DFT results

crystal; space group; theory; result; observed
Na₂ZrBr₆; R3̄; diffusion Monte Carlo on cohesion (with LDA's fixed nodes, against r2SCAN+rVV10); DMC correction to the cohesive energy -0.01 eV/atom; -
Sc₂InAl; Fm3̄m; DFT-r2SCAN; "G-modulus 33 GPa; elastic modulus 86 GPa"; -
CaNi2As2; I4/mmm; revTPSS; net magnetic moment μ 0.00 Bohr magnetons per atom; -
hexagonal Ce₃Al; -; DFT-r2SCAN; atomic volume 26.4 Å^3/atom; volume = 29.27 Å³/atom (diffraction)
SrCa(CO3)2; Pmc21; DFT-HSE06; computed band-gap energy 6.84 eV; -
Ti3MnB4; Pmmm; DFT-r2SCAN; bulk elastic modulus 219 GPa; -
ZrFe4Al; F-43m; DFT-r2SCAN; atomic volume 13.6 Å^3/atom; -
NaCuS₂(110) surface; Cccm; DFT-r2SCAN; surface energy 0.13 J/m^2; -
SrInI3; Cmcm; the RPA on a reaction (on r2SCAN's orbitals); energy to liberate solid I (RPA) 1.06 eV per I atom; -
As₄S₃; Pnma; HSE06+D3; atomic volume 24.0 Å^3/atom; volume = 26.28 Å³/atom (diffraction)
SnIrTe; P2₁/c; DFT-r2SCAN; "G-modulus 71 GPa; elastic modulus 176 GPa"; -
Al₂TeSe₂; Cc; DFT-r2SCAN; "density ρ 4.09 g/cm3; energy relative to competing phases 54 meV atom⁻¹; energy of cohesion 3.73 eV/atom"; -